Calculated properties

CoZn (P4/mmm)
functional: PBEsol
density: 8.895 g cm⁻³
mean nearest-neighbor separation: 2.539 Å
lattice parameter a: 2.546 Å
unit-cell edge length c: 3.579 Å
Co-site bond length averaged over the 12 nearest neighbours: 2.541 Å

CrSn12 (Im-3)
functional: HSE06
cell volume per atom: 26.4 A^3/atom

Co3CuNi4 (Cm), +1.5% isotropic strain within the (001) plane
functional: PBEsol
net spin moment: 0.92 μ_B/atom

Nb2PtCo3 (R-3m)
functional: r2SCAN
lattice parameter a: 4.774 Å
unit-cell edge length c: 12.26 Å
density: 11.48 g cm⁻³
mean nearest-neighbor separation: 2.533 Å
min. Nb–1NN distance: 2.787 Å
longest Nb–neighbour distance in the first coordination sphere: 3.009 Å

HfCuSiP (P4/nmm)
functional: PBEsol
cell volume per atom: 14.6 A^3/atom

Sr2Fe2O5 (Pbcm), +1.6% uniaxial strain along [010], other dimensions held
functional: r2SCAN
mean nearest-neighbor separation: 2.038 Å
min. O–1NN distance: 1.873 Å
longest O–neighbour distance in the first coordination sphere: 1.971 Å

Mg2AuAlTe4 (I-42m)
functional: PBEsol
lowest optical phonon frequency at Γ (imaginary shown as negative): 28.22 cm-1

NaCu2VTe4 (P-42m)
functional: LDA
calculated band-gap energy: 0.32 eV

TlOBr (Pmmn)
functional: LDA
calculated direct gap Eg,dir: 0.703 eV

BeLi2GeSe4 (Ama2)
functional: MACE-MPA-0 (machine-learned potential)
remark: doubtful: it relaxed to a cell whose proportions differ from the given one's by over 8%
bulk elastic modulus: 19 GPa

wadsleyite (Mg2SiO4) (Imma), +1.2% biaxial strain in the (001) plane
functional: r2SCAN
energy relative to the unstrained structure: 3.011 meV/atom
mean in-plane normal stress in the tension-positive convention: 4.269 GPa

FeSbO4 (I4_1md), +2.4% isotropic strain within the (001) plane
functional: AM05+U
highest spin magnetic moment among all atomic sites: 4.250 μ_B

SrCuSn (P6_3/mmc)
functional: r2SCAN
cell volume per atom: 27.2 A^3/atom

HgCd6Se5Te2 (R3m)
functional: HSE06
calculated band-gap energy: 0.53 eV

WMn2Zn (P4/mmm)
functional: WC
average DOS within approximately ±0.2 eV of the Fermi level: 0.898 states/eV per atom
mean carrier speed at the Fermi energy: 1.609 10⁵ m/s
spin polarization P close to the Fermi level: -71.10 %
highest spin magnetic moment among all atomic sites: 1.056 μ_B

calcium ferrite-type CaAl2O4 (Pnma)
functional: r2SCAN
reciprocal of the direction-averaged inverse hole effective mass: 1.369 mₑ

RbMg3CdP3 (Pmm2)
functional: mBEEF
remark: doubtful
reciprocal of the direction-averaged inverse hole effective mass: 0.995 mₑ

InGeSb (R3m)
functional: MS1
ΔEf: 0.13 eV per atom

Zr5W3 (P4/mmm)
functional: SevenNet-l3i5 (machine-learned potential)
remark: doubtful: it relaxed to a cell whose proportions differ from the given one's by over 8%
bulk elastic modulus: 119 GPa

CN (Pnnm), under 4 GPa pressure
functional: HSE06+BSE
index of refraction n at a wavelength of 589 nm accounting for electron-hole attraction: 2.289
measured: CN (Pbca): refractive index 1.462 (film, at 670 nm, 100 K, two-laser interferometry)

V2Pd3 (I4/mmm), uniaxial [110] strain of +1.5%
functional: r2SCAN
cell volume per atom: 14.2 A^3/atom

In7Te (Fm-3m), uniaxial [111] strain of -0.8%
functional: HSE06
remark: doubtful
average DOS within approximately ±0.2 eV of the Fermi level: 0.393 states/eV per atom

Nb2GaAl3 (R-3m)
functional: r2SCAN
cell volume per atom: 15.6 A^3/atom

GaInSbAs (Pmm2)
functional: PBEsol
cell volume per atom: 28.3 A^3/atom

ScAuS2 (R-3m)
functional: PET-OMat-S (machine-learned potential)
remark: doubtful: the cell is unstable against strain in DFT
elastic modulus C11: 124.4 GPa
elastic modulus C12: 73.22 GPa
elastic modulus C13: 61.42 GPa
elastic modulus C33: 81.89 GPa
elastic modulus C44: -94.04 GPa

InAlO3 (R3c)
functional: PBEsol
reciprocal of the direction-averaged inverse hole effective mass: 2.681 mₑ
Voigt–Reuss–Hill shear modulus: 101.8 GPa
Young's modulus E in the Hill approximation: 257.3 GPa
elastic modulus C11: 376.3 GPa
elastic modulus C12: 155.3 GPa
elastic modulus C13: 92.54 GPa

Sn2GeSi5 (Amm2)
functional: PET-MAD-S 1.6 (machine-learned potential)
remark: without LO-TO splitting
maximum zone-center phonon frequency (no LO-TO splitting): 449 cm-1

Ge2Bi2Se5, two-dimensional structure, isotropic in-plane strain of +0.5%
functional: sX-LDA
calculated direct gap Eg,dir: 1.019 eV

La2Pd4GaAl3 (P-4m2), -1.2% uniaxial strain along [001]
functional: MS-PBEl
average DOS within approximately ±0.2 eV of the Fermi level: 0.641 states/eV per atom
energy relative to the unstrained structure: 0.380 meV/atom
uniaxial stress (tension positive): -0.631 GPa

Cu2ZnGeTe4 (I-42m), +1.12% shear strain between [001] and [100]
functional: PET-OMAD-S (machine-learned potential)
energy relative to the unstrained structure: 0.337 meV/atom
σ_shear: 0.353 GPa

Ta4AuC2As (P-6m2)
functional: MS-PBEl
remark: doubtful: it includes the strain energy of another functional's geometry
ΔEf: -0.51 eV per atom

Y3Sc2Al2N7 (I4/mmm)
functional: r2SCAN
reciprocal of the direction-averaged inverse hole effective mass: 0.378 mₑ